Calculated properties

According to GFN1-xTB (tight binding), CuBr$_{2}$ in C2/m (+0.8% biaxial strain parallel to (001)) (remark: doubtful: it relaxed to a cell whose proportions differ from the given one's by over 8%) has a volume per atom of 24.3 Å3/atom. Measurements on unstrained CuBr2 (C2/m) find a volume of 25.58 Å³/atom (293 K, diffraction).
According to r²SCAN, CuBiO2 in Immm has a distance from O to its farthest first-shell neighbor of 1.824 Å.
At the PBE+D3(BJ) level, cinnabar-type HgSe in P3$_{2}$21 shows a volume per atom of 25.9 Å3/atom. Measurements on HgSe (F-43m) find a volume of 27.98 Å³/atom (diffraction).
According to GGA-PBEsol, Ni$_{9}$Al$_{2}$Ge in P$\bar{3}$m1 has a total magnetic moment per atom of 0.11 μ_B/atom.
At the GGA-PBEsol level, ordered HgSe$_{0.2}$Te$_{0.8}$ in Cm (+0.5% biaxial strain parallel to (001)) shows a distance from Hg to its farthest first-shell neighbor of 2.833 Å and a perpendicular strain ε$_{⊥}$ along the (001) normal of -0.630 %.
According to GGA-PBEsol, CdZnTe2 in P3m1 has a hole effective mass m$_{h}$* harmonically averaged over directions of 0.200 m₀.
At the GGA-PBEsol level, TiCo2Al in P4/mmm (-1.5% uniaxial strain along [001]) shows a total magnetic moment per atom of 0.15 μ_B/atom. Experimentally, unstrained TiCo2Al (L2_1, Fm-3m) has a saturation moment per atom of 0.177 μB.
At the GW (G0W0@PBE) level, ordered Ga$_{0.5}$Al$_{0.5}$As in P3m1 shows a calculated VBM–CBM gap of 1.31 eV.